Simulation summary

Within optB88-vdW, MoRu₂Al (#225) is found to have an atomic volume of 14.4 A^3/atom.

Within r²SCAN, SnGe (#186) (-1.6% uniaxial strain along [11-20]) is found to have an atomic volume of 28.5 A^3/atom.

PbGeBi₂ (#160) was studied in DFT-LDA, where its atomic volume equals 28.6 A^3/atom.

Within GGA-PBE, cotunnite (plumbous chloride) (#62) (+1.2% biaxial strain in the (010) plane) is found to have an atomic volume of 28.3 A^3/atom. Measurements on unstrained PbCl2 (Pnma) find a volume of 25.91 Å³/atom (diffraction).

CaZnO₂ (#8) was studied in GGA-PBE, where its atomic volume equals 14.5 A^3/atom.

Sc₄InN₅ (#166) (-2% biaxial strain in the (0001) plane) was studied in GGA-PBE, where its atomic volume equals 11.5 A^3/atom.

Ca₃Ga (#225) (at 6 GPa) was studied in r²SCAN+D4, where its atomic volume equals 25.3 A^3/atom.

Within SevenNet-l3i5 (machine-learned potential), Mn₃GaP (#221) (remark: not the ground state) is found to have an atomic volume of 15.3 A^3/atom.

Within PET-OMat-S (machine-learned potential), HfVO₄ (#123) is found to have an atomic volume of 10.1 A^3/atom.

PtNiAl₂ (#31) was studied in MACE-MPA-0 (machine-learned potential), where its atomic volume equals 14.1 A^3/atom.

WMoS₂Se₂ (#156) was studied in GFN1-xTB (tight binding), where its atomic volume equals 18.1 A^3/atom.

ZrPtGe (F-43m) (at 4 GPa) was studied in GGA-PBE, where its atomic volume equals 19.5 A^3/atom. Measurements on ZrPtGe (Pnma) at ambient pressure find a volume of 16.91 Å³/atom (295 K, diffraction).